Formula	Space group	Case	Functional	Remark	Result	experiment
BiTe	R-3m	-	PBE+D3(BJ)	doubtful	mean Fermi velocity 11.25 10⁵ m/s	-
monoclinic In₂Ge₂O₇	-	-0.5% [001] uniaxial strain	PET-OMAD-S (machine-learned potential)	-	volume 13.0 Å³/atom	unstrained In2Ge2O7 (C2/m): volume 12.73 Å³/atom (300 K, diffraction)
zinc aluminum selenide (ZnAl₂Se₄)	I4̄, #82	-1% [001] uniaxial strain	PBE	-	volume 24.8 Å³/atom	unstrained ZnAl2Se4 (I-4): volume 23.58 Å³/atom (diffraction)
Na3As-type Rb₃Sb	-	-	r2SCAN	-	lowest optical phonon at the zone centre (negative if imaginary) 30.77 cm⁻¹	-